Within BEEF-vdW, monoclinic CsHS (P2₁/m, no. 11) is found to have a volume of 33.4 Å³/atom.

tetragonal rubidium cesium niobium selenide (Rb₂CsNbSe₄) (I4̄2m, no. 121) was studied in SG4, where its volume equals 46.2 Å³/atom.

Within HSE, tetragonal PbFI (P4/nmm, no. 129) is found to have a volume of 29.2 Å³/atom. In experiments on it, the volume is 26.33 Å³/atom (293 K, diffraction).

Within rMS-RPBEl, orthorhombic lanthanum gold silicide (La₂Au₃Si) (Pmm2, no. 25) is found to have a volume of 23.7 Å³/atom.

hexagonal TiNbGeC (P6̄m2, no. 187) was studied in GGA-PBEsol, where its volume equals 13.5 Å³/atom.

Within r²SCAN, orthorhombic intermetallic NiSn (Pmmn, no. 59) is found to have a volume of 16.6 Å³/atom. As measured, NiSn (P63/mmc) has a volume of 18.18 Å³/atom (diffraction).

monoclinic intermetallic TiAl₅ (Cm, no. 8) was studied in r2SCAN+D3(BJ)+SOC, where its volume equals 15.7 Å³/atom.

Within SCAN+rVV10, cubic francium potassium scandium iodide (Fr₂KScI₆) (Fm3̄m, no. 225) is found to have a volume of 46.6 Å³/atom.

Within LDA, orthorhombic ordered BeTe₀.₅Se₀.₅ (Cmmm, no. 65) is found to have a volume of 19.9 Å³/atom.

Within r²SCAN, tetragonal intermetallic MgVSn (P4/nmm, no. 129) (at 4 GPa) is found to have a volume of 18.6 Å³/atom.

tetragonal intermetallic Ti₂Bi (I4/mmm, no. 139) (+2% biaxial strain in the (100) plane) was studied in PET-OMat-S (machine-learned potential), where its volume equals 20.9 Å³/atom.

monoclinic CSi₃ (C2/m, no. 12) was studied in PET-OMat-S (machine-learned potential), where its volume equals 15.1 Å³/atom.

Within PET-OMAD-S (machine-learned potential), tetragonal intermetallic Pd₃AgCu₂ (P4/mmm, no. 123) is found to have a volume of 13.9 Å³/atom.

orthorhombic ordered Sn₀.₁Ge₀.₃Si₀.₆ (Imm2, no. 44) (-3% biaxial strain in the (100) plane) was studied in PET-MAD-S 1.6 (machine-learned potential), where its volume equals 21.3 Å³/atom.

Within MS-B86bl, chalcopyrite MgSiAs2 (I-42d) is found to have a volume of 23.9 Å³/atom.

Within PET-OMat-S (machine-learned potential), KAgAu2Se2 (C2/m) is found to have a volume of 31.0 Å³/atom.

rhombohedral Pb₂Cd₂S₃Te (R3m, no. 160) was studied in vdW-DF3-opt2, where its volume equals 31.5 Å³/atom.

hexagonal close-packed Ni was studied in ADP (force field), where its volume equals 10.9 Å³/atom. Experiment gives Ni (Fm-3m) a volume of 10.94 Å³/atom (293 K, diffraction).

orthorhombic ordered Ga₀.₅Al₀.₅N (Pmc2₁, no. 26) (-2% biaxial strain in the (001) plane) was studied in MACE-MPA-0 (machine-learned potential), where its volume equals 10.8 Å³/atom.

monoclinic CdBiS₂Br (C2/m, no. 12) was studied in r²SCAN, where its volume equals 25.4 Å³/atom. Measurements on it find a volume of 24.94 Å³/atom (293 K, diffraction).

Within vdW-DF-cx, L10 NbIr (-1.6% biaxial strain in the (110) plane) is found to have a volume of 15.6 Å³/atom. In the lab, unstrained NbIr (P4/mmm) shows a volume of 15.65 Å³/atom (diffraction).

Within PET-OMat-S (machine-learned potential), hexagonal YSeH (P6₃/mmc, no. 194) is found to have a volume of 16.8 Å³/atom.

tetragonal magnesium gallium nitride (Mg₃GaN₃) (P4/mmm, no. 123) was studied in SevenNet-0 (machine-learned potential), where its volume equals 11.9 Å³/atom.

Within LDA, monoclinic TiSnS₃Se (Pm, no. 6) is found to have a volume of 20.6 Å³/atom.

Within PET-OMAD-S (machine-learned potential), tetragonal intermetallic Ti₂Rh (I4/mmm, no. 139) (-1.2% biaxial strain in the (001) plane) is found to have a volume of 14.7 Å³/atom.

Within LAK, TiGeN2O (Cc) is found to have a volume of 15.9 Å³/atom.

cubic intermetallic Ti₂MoGa (Fm3̄m, no. 225) was studied in LDA, where its volume equals 14.8 Å³/atom.

Within r²SCAN, monoclinic calcium hafnium niobium nitride (Ca₂HfNbN₄) (P2/m, no. 10) is found to have a volume of 12.5 Å³/atom.

Cr2Sn3Ge (Amm2) was studied in optB88-vdW, where its volume equals 18.1 Å³/atom.

orthorhombic intermetallic Mo₅Ru₃ (Cmmm, no. 65) was studied in PET-OMat-S (machine-learned potential), where its volume equals 15.2 Å³/atom.

NaNbSe3 (R-3) was studied in GGA-PBEsol, where its volume equals 25.1 Å³/atom.

Ca8N2Bi2TeSe (Amm2) was studied in r2SCAN0, where its volume equals 25.8 Å³/atom.